Task: estimate the r2SCAN result for GaAl2InAsSb3 [Pm, No. 6].
Answer: a 7.519 Å, b lattice parameter 4.333 Å, lattice constant c 7.530 Å, density 4.871 g/cm3, mean NN distance 2.592 Å and β (conventional cell) 109.4 deg

Task: estimate the r2SCAN result for CdInGaSe2Te2 [C2] (at 3 GPa).
Answer: a 8.358 Å, b lattice parameter 11.19 Å, lattice constant c 5.993 Å, density 5.801 g/cm3, mean NN distance 2.522 Å and shortest Ga nearest-neighbour distance 2.415 Å

Task: estimate the PBEsol result for NbWRu6Si4 [I4/mmm] (-0.5% uniaxial strain along [001]).
Answer: a 4.084 Å, lattice constant c 18.88 Å, density 10.50 g/cm3, mean NN distance 2.520 Å, shortest Nb nearest-neighbour distance 2.756 Å and maximum first-shell bond length around niobium 3.216 Å

Q: What does r2SCAN give for KLaTi2O6 [C2/m]?
A: The a is 11.40 Å, the b lattice parameter is 5.412 Å, the lattice constant c is 5.903 Å, the density is 3.631 g/cm3, the mean NN distance is 1.982 Å and the β (conventional cell) is 111.8 deg.

Task: estimate the HSE06 result for Zn3CdSe2STe [Cm, No. 8].
Answer: a 8.275 Å, b lattice parameter 8.280 Å, lattice constant c 5.859 Å, density 5.180 g/cm3, mean NN distance 2.469 Å and β (conventional cell) 90.40 deg

Task: estimate the r2SCAN result for ordered Ge0.25Si0.75 [P-3m1, No. 164].
Answer: a 3.868 Å, lattice constant c 12.79 Å, density 3.144 g/cm3 and mean NN distance 2.370 Å

Task: estimate the r2SCAN result for hexagonal trilithium phosphide [P6_3/mmc, No. 194] (remark: doubtful).
Answer: a 4.214 Å, mean NN distance 2.466 Å, shortest P nearest-neighbour distance 2.433 Å and maximum first-shell bond length around phosphorus 2.735 Å
When it is measured, a = 4.273, c = 7.594 Å (Na3As type).

Q: What does PBEsol give for Rh4Ti2SiGe [Cmmm, No. 65] (under biaxial strain of +1.5% in the (001) plane)?
A: The a is 5.629 Å, the b lattice parameter is 7.197 Å, the lattice constant c is 5.504 Å, the density is 9.056 g/cm3, the mean NN distance is 2.663 Å and the shortest Si nearest-neighbour distance is 2.659 Å.

Q: What does HSE06 give for CdCaK2Sb2 [P-4m2, No. 115]?
A: The a is 4.996 Å, the lattice constant c is 8.422 Å, the density is 3.746 g/cm3, the mean NN distance is 3.262 Å and the average distance d_avg from Sb to the 4 nearest atoms is 3.064 Å.

Q: What does r2SCAN give for B2 CoFe [Pm-3m] (-2% biaxial strain in the (111) plane)?
A: The a is 2.811 Å, the density is 8.591 g/cm3, the mean NN distance is 2.417 Å, the shortest Fe nearest-neighbour distance is 2.417 Å, the maximum first-shell bond length around iron is 2.484 Å and the strain perpendicular to the (111) plane is 1.074 %.
In experiments on unstrained CoFe (wairauite, Pm-3m), the density is 8.23 g/cm³ (calculated from X-ray cell). In experiments on unstrained CoFe (CsCl type (B2), Pm-3m), a = 2.855 Å.

Task: estimate the HSE06 result for AlSc2N3 [I4/mmm, No. 139] (1.5 GPa).
Answer: a 3.104 Å, lattice constant c 12.96 Å, density 4.227 g/cm3, mean NN distance 2.082 Å, shortest N nearest-neighbour distance 2.060 Å and maximum first-shell bond length around nitrogen 2.317 Å

Task: estimate the HSE06 result for barium metaniobate (BaNb2O6) [C2/m, No. 12] (under uniaxial strain of -1.6% in the [001] direction).
Answer: a 9.969 Å, b lattice parameter 3.908 Å, lattice constant c 7.720 Å, density 4.997 g/cm3, mean NN distance 1.944 Å and shortest O nearest-neighbour distance 1.793 Å
Experimentally, unstrained BaNb2O6 (orthorhombic) has a density of 5.44 g/cm³ (298 K).

Task: estimate the r2SCAN+D3(BJ) result for ZrHf2SeTe5 [P3m1, No. 156] (8 GPa).
Answer: a 3.748 Å, lattice constant c 18.55 Å, density 8.571 g/cm3, mean NN distance 2.777 Å, shortest Se nearest-neighbour distance 2.626 Å and maximum first-shell bond length around selenium 2.626 Å

Q: What does r2SCAN give for Cd2SrBr5Cl [Cm, No. 8] (remark: doubtful: two programs disagree under PBEsol)?
A: The a is 17.33 Å.

Q: What does r2SCAN give for AlBN2 [R3m, No. 160] (6 GPa)?
A: The a is 2.825 Å, the lattice constant c is 27.73 Å, the density is 3.421 g/cm3, the mean NN distance is 1.643 Å, the shortest N nearest-neighbour distance is 1.512 Å and the maximum first-shell bond length around nitrogen is 1.862 Å.

Task: estimate the PBEsol result for AlSr [Cmcm, No. 63].
Answer: a 4.782 Å, b lattice parameter 12.05 Å, lattice constant c 4.524 Å, density 2.920 g/cm3 and mean NN distance 3.033 Å
In experiments on AlSr (phase not stated), the density is 2.782 g/cm³ (X-ray density).

Task: estimate the r2SCAN result for MgK2H3F [Immm, No. 71] (under biaxial strain of +1% in the (001) plane).
Answer: a 4.022 Å, b lattice parameter 4.099 Å, lattice constant c 13.36 Å, density 1.878 g/cm3, mean NN distance 2.222 Å and shortest K nearest-neighbour distance 2.769 Å

Task: estimate the PBEsol result for Fe2YGeSi [I4mm, No. 107].
Answer: a 3.937 Å, lattice constant c 9.644 Å, density 6.693 g/cm3, mean NN distance 2.412 Å, shortest Si nearest-neighbour distance 2.232 Å and maximum first-shell bond length around silicon 2.232 Å

Task: estimate the HSE06 result for BeZnTe2 [Cm].
Answer: a 13.77 Å, b lattice parameter 4.151 Å, lattice constant c 7.239 Å, density 5.369 g/cm3, mean NN distance 2.495 Å and β (conventional cell) 99.69 deg

Q: What does r2SCAN give for Ta2SrBa3O9 [P-3m1, No. 164] (under biaxial strain of +2% in the (0001) plane)?
A: The a is 6.081 Å, the lattice constant c is 7.398 Å, the density is 7.048 g/cm3, the mean NN distance is 2.195 Å, the shortest Ba nearest-neighbour distance is 2.952 Å and the maximum first-shell bond length around barium is 3.046 Å.
When unstrained Ta2SrBa3O9 (P-3m1) is measured, a = 5.95, c = 7.47 Å (powder).

Q: What does r2SCAN give for Sn2Ca [P-3m1, No. 164] (under uniaxial strain of +4.5% in the [11-20] direction)?
A: The a is 4.461 Å, the lattice constant c is 5.181 Å, the density is 5.003 g/cm3, the mean NN distance is 3.003 Å, the shortest Ca nearest-neighbour distance is 3.255 Å and the maximum first-shell bond length around calcium is 3.277 Å.

Q: What does r2SCAN give for K2TeBr3Cl3 [Cm, No. 8] (remark: doubtful: two programs disagree under PBEsol)?
A: The a is 10.35 Å.

Q: What does PBEsol give for Ru2ZrSc [Fm-3m, No. 225]?
A: The a is 6.394 Å, the density is 8.597 g/cm3 and the mean NN distance is 2.769 Å.

Q: What does HSE06 give for SnSi3 [Cm] (-1.5% biaxial strain in the (001) plane)?
A: The a is 13.16 Å, the b lattice parameter is 3.975 Å, the lattice constant c is 7.072 Å, the density is 3.691 g/cm3, the mean NN distance is 2.398 Å and the shortest Sn nearest-neighbour distance is 2.542 Å.